DFT results

crystal & symmetry & experiment & functional & volume [Å³ per atom] \\
\hline
Ru & Im-3m & Ru (P63/mmc): volume = 13.55 Å³/atom (diffraction) & revPBE & 14 \\